DFT results

When GeSi10C (P3m1, no. 156) (-3% biaxial strain parallel to (0001)) is calculated with DFT (r2SCAN), the relative change in the (0001) interplanar spacing is 1.239 %.

When Cs2WO4 (I-42m, no. 121) is calculated with HSE12, the calculated direct band gap is 6.077 eV, the polycrystalline shear modulus in the Voigt-Reuss-Hill approximation is 2.37 GPa, the Hill Young's modulus EH is 6.76 GPa, the single-crystal elastic constant C11 is 21.15 GPa, the single-crystal elastic constant C12 is 13.94 GPa and the single-crystal elastic constant C13 is 12.20 GPa.

When HfNbCSn (P-6m2, no. 187) is calculated with DFT (r2SCAN), the crystallographic density Dx is 10.13 g/cm³, the mean NN distance is 2.435 Å, the a-axis length is 3.258 Å, the lattice parameter c is 14.34 Å and the mean Hf-site bond distance (CN = 3) is 2.250 Å.

When Rb2AgIrCl6 (I4/m, no. 87) is calculated with PET-MAD-S 1.6 (machine-learned potential), the B0 is 34 GPa.

When ZrV5N6 (P-3m1, no. 164) is calculated with PET-OMAD-S (machine-learned potential), the polycrystalline shear modulus in the Voigt-Reuss-Hill approximation is 122.1 GPa, the Hill Young's modulus EH is 321.5 GPa, the single-crystal elastic constant C11 is 435.6 GPa, the single-crystal elastic constant C12 is 188.9 GPa, the single-crystal elastic constant C13 is 245.5 GPa and the single-crystal elastic constant C33 is 396.1 GPa.

When RbHCl2 (I4/mcm, no. 140) is calculated with DFT-PBEsol, the ΔEf is -1.34 eV atom⁻¹.

When CoNi3Mn2 (P3m1, no. 156) is calculated with MACE-MPA-0 (machine-learned potential), the average volume per atom is 11.1 A^3/atom.

When Ti3Pt (Pm-3n) is measured, the volume is 15.91 Å³/atom (diffraction). When Ti3Pt (Pm-3n) is calculated with r²SCAN+SOC, the average volume per atom is 15.8 A^3/atom.

When In5NP2As2 (R3m, no. 160) (at a pressure of 2 GPa) is calculated with PET-MAD-S 1.6+D3(BJ) (machine-learned potential), the lowest optical phonon frequency at Γ (imaginary shown as negative) is 30.82 cm⁻¹.

In the lab, Au0.5Pt0.5 (alloy) shows a resistivity of 43.5 μΩ cm (quenched single-phase solid solution, approximate maximum near 50% Au). We ran DFT-PBEsol on PtAu (P4/nmm, no. 129) and found that its phonon contribution to the basal-plane electrical resistivity at 300 K is 9.314 μΩ cm, its 300 K lattice-scattering resistivity along c is 12.06 μΩ cm, its λep is 0.409 and its mean free path le of conduction electrons at 300 K is 11.72 nm.

When In7NP3As3 (R3m, no. 160) is calculated with PET-OMat-S+D3(BJ) (machine-learned potential), the polycrystalline shear modulus in the Voigt-Reuss-Hill approximation is 27.57 GPa, the Hill Young's modulus EH is 72.13 GPa, the single-crystal elastic constant C11 is 102.0 GPa, the single-crystal elastic constant C12 is 43.54 GPa, the single-crystal elastic constant C13 is 37.47 GPa and the single-crystal elastic constant C33 is 124.3 GPa.

We ran AFQMC on MgCdSTe (R3m, no. 160) and found that its cohesive energy per atom is 3.006 eV atom⁻¹.